Computed values

With r2SCANh, we obtain for Sr2FeO3I (space group I4mm) a r2SCANh band gap of 3.60 eV.
As measured, Fe2O3 (hematite, R-3c) has a density of 5.2 g/cm³ (298 K). With r2SCAN+U, we obtain for monoclinic Fe2O3 (diiron trioxide) (space group P2_1/m) a calculated density of 4.51 g cm⁻³ and a ΔE vs. competing phases of 68 meV/atom.
With DFT (PBE), we obtain for USbS (space group I4/mmm) a magnetic moment per atom of 0.00 μB/atom.
In the lab, Li2AgSb (F-43m) shows a volume of 17.83 Å³/atom (diffraction). With r2SCAN+rVV10, we obtain for cubic Li2AgSb (space group F-43m) a V/N of 17.8 Å³/atom.
Calculations on LiAgCoF6 (space group C2/c) with r2SCAN meta-GGA yield a formation energy per atom of -2.13 eV/atom.
Calculations on rhombohedral HgWF6 (space group R-3) with r2SCAN meta-GGA yield a V/N of 20.4 Å³/atom.
With r2SCAN meta-GGA, we obtain for orthorhombic ScRh2B2 (space group Fddd) a formation energy per atom of -0.64 eV/atom.
Calculations on orthorhombic ZnGeO3 (zinc metagermanate) (space group Aem2) with r2SCAN meta-GGA yield a formation energy per atom of -1.70 eV/atom.
With r2SCAN+rVV10, we obtain for Rb2W3Mo3Te6 (space group P-6) a formation energy per atom of -0.49 eV/atom.
With DFT (PBEsol), we obtain for cubic TlAuTe (space group P2_13) a magnetic moment per atom of 0.00 μB/atom.
Calculations on cubic RhBe5 (space group F-43m) with r2SCAN meta-GGA yield a V/N of 8.7 Å³/atom.
With r2SCAN+rVV10, we obtain for Cs5Lu3Cr2S10 (space group R-3m) (remark: the magnetic order is undecided) a maximum on-site magnetic moment of 2.97 μ_B, a saturation magnetization of 0.00 T and a ferromagnetic stabilization energy relative to the lowest competing magnetic order of 0.0 meV per magnetic atom.
With r2SCAN+D4, we obtain for orthorhombic PBrF2 (space group Pnma) a V/N of 22.9 Å³/atom.
Calculations on trigonal TiTc2O6 (space group P-31m) with r2SCAN+U yield a calculated density of 5.97 g cm⁻³ and a ΔE vs. competing phases of 39 meV/atom.
With HSE06 hybrid DFT, we obtain for monoclinic RbBiO2 (space group C2/c) a calculated smallest direct gap of 2.96 eV.
With the learned potential PET-OMATPES, at its own relaxed structure and not DFT's, we obtain for CePd6As (space group Fm-3m) an equilibrium volume predicted by a machine-learned interatomic potential of 16.48 Å³/atom, a ML-potential energy of formation for structures optimised with the same potential of -0.452 eV/atom and a machine-learned force field energy above the hull of competing phases at MLFF-optimised geometries of 157 meV/atom.